Computed values

formula; space group; experiment; method; volume per atom [Å3/atom]
Mg-Co-In compound MgCo2In; P4/mmm, #123; -; DFT-PBEsol; 14
CuAl2-type AgIn2; -; volume 22.17 Å³/atom (diffraction); vdW-DF3-opt1; 22